PET-OMat-S (machine-learned potential) gives MgZrCo (space group Cmcm) (at 6 GPa) an atomic volume of 17.3 Å^3/atom.
AM05 predicts that Hg1 Mg1 Se4 Zn2 (space group P3m1) has an atomic volume of 25.1 Å^3/atom.
GGA-PBEsol gives Mo8 W1 (space group I4/mmm) an atomic volume of 15.4 Å^3/atom.
GGA-PBEsol gives InO (space group I4/mmm) (at 8 GPa) an atomic volume of 16.7 Å^3/atom.
OFR2 gives Ag1 Ni4 Sc1 (space group F-43m) an atomic volume of 12.7 Å^3/atom.
r²SCAN predicts that Al3 Pt1 (space group R-3m) has an atomic volume of 15.6 Å^3/atom.
r²SCAN predicts that Cd1 Mg1 S1 Se1 (space group Pmm2) has an atomic volume of 25.7 Å^3/atom.
r²SCAN gives VNb5 (space group Cmmm) (at 7.5 GPa) an atomic volume of 16.6 Å^3/atom.
SCAN+rVV10 gives As1 Cs2 In1 (space group Amm2) an atomic volume of 42.8 Å^3/atom.
r²SCAN predicts that Co1 Fe8 Ni3 (space group C2/m) has an atomic volume of 11.6 Å^3/atom.
r²SCAN gives Pd5 Sn1 (space group C2/m) (-3% (010) biaxial strain) an atomic volume of 15.3 Å^3/atom.
optB88-vdW gives PdRuGe (space group P63/mmc) an atomic volume of 15.0 Å^3/atom.
SOGGA11 gives Ga1 Hf4 O2 Zn1 (space group P-6m2) an atomic volume of 15.9 Å^3/atom.
GGA-PBEsol gives Cr1 Lu2 O6 (space group I-42m) an atomic volume of 12.7 Å^3/atom.
SevenNet-0 (machine-learned potential) predicts that As1 P1 Rh2 Ti2 (space group P-4m2) has an atomic volume of 16.6 Å^3/atom.
r2SCAN+SOC gives Li1 Pt2 Zn3 Zr3 (space group P-62m) an atomic volume of 17.2 Å^3/atom.
r²SCAN gives As1 Ta1 (space group I41md) an atomic volume of 17.4 Å^3/atom.
rVV10 predicts that Br1 C1 Cu1 O1 (space group Pmn21) has an atomic volume of 20.0 Å^3/atom.
r²SCAN gives L10 MnPd (space group P4/mmm) an atomic volume of 14.9 Å^3/atom. When it is measured, the volume is 14.84 Å³/atom (diffraction).
GGA-PBEsol gives Ba2SrCaAu (space group P4/mmm) an atomic volume of 47.0 Å^3/atom.
r2SCAN+D3(BJ) gives Hf1 Se4 Ti1 (space group P2/m) an atomic volume of 23.5 Å^3/atom.
GFN1-xTB (tight binding) gives SnBi2Se2Te2 (space group R3m) (+0.8% biaxial strain in the (0001) plane) an atomic volume of 26.7 Å^3/atom.
vdW-DF2 predicts that B1 Be1 Zn1 (space group F-43m) has an atomic volume of 10.6 Å^3/atom.
MACE-MPA-0 (machine-learned potential) gives Ba2 Li1 Nb1 O6 (space group Fm-3m) an atomic volume of 14.3 Å^3/atom.
HSE gives BeZnSe2 (space group I-42d) an atomic volume of 19.9 Å^3/atom.
r²SCAN gives La1 Na1 O1 Te1 (space group P4/nmm) an atomic volume of 24.0 Å^3/atom.
GGA-PBEsol predicts that Hf3 Sn1 (space group Pm-3n) has an atomic volume of 21.0 Å^3/atom.
r2SCAN+D3(BJ)-ATM predicts that Ag1 C1 N1 O1 (space group P21/m) (-4.5% axial strain in the [100] direction) has an atomic volume of 14.0 Å^3/atom. Experimentally, unstrained Ag1 C1 N1 O1 (P21/m) has a volume of 14.89 Å³/atom (diffraction).
r²SCAN gives Sc4TiO8 (space group C2/m) (+1.5% biaxial strain in the (010) plane) an atomic volume of 12.4 Å^3/atom.
SG4 predicts that Ga1 Si1 Sr2 (space group C2) has an atomic volume of 28.6 Å^3/atom.
LDA predicts that TeAsBr (space group P3m1) has an atomic volume of 26.8 Å^3/atom.
HSE gives Ag4 Hf1 Mg1 (space group Cmmm) (at 3 GPa) an atomic volume of 17.7 Å^3/atom.